Simulation summary

CrS (P63/mmc) by r2SCAN (remark: not the ground state; doubtful) -> volume 16.7 Å3/atom [expt.: volume 14.81 Å³/atom (diffraction)]
trigonal Ni$_3$Hf$_2$Si$_4$ (P$\bar{3}$m1, No. 164) by SCAN -> formation enthalpy -0.43 eV/atom
InGaB2N4 (I-42m) by HSE06 -> calculated VBM–CBM gap 3.41 eV
monoclinic GeBr$_4$ (C2/c, No. 15), pressure: 8 GPa by G0W0+BSE -> binding energy E$_b$ of the lowest-energy direct exciton 0.705 eV, E$_{opt}$ (first bright exciton) 4.459 eV, refractive index at 589 nm including excitonic effects 2.109
orthorhombic In$_4$B$_3$P$_7$ (Imm2, No. 44), pressure: 12 GPa by HSE06 -> calculated VBM–CBM gap 0.75 eV
monoclinic Pd$_4$FeMn$_3$ (P2/m, No. 10) by PET-OMat-S (machine-learned potential) -> formation enthalpy -0.16 eV/atom
hexagonal Co$_3$Ir$_3$W$_2$ (P$\bar{6}$m2, No. 187) by PET-OMat-S (machine-learned potential) -> volume 13.4 Å3/atom
tetragonal CuNi$_3$Fe$_2$ (P4/mmm, No. 123), biaxially strained by +1.5% in the (110) plane by OFR2 -> magnetization M 1.14 μB/atom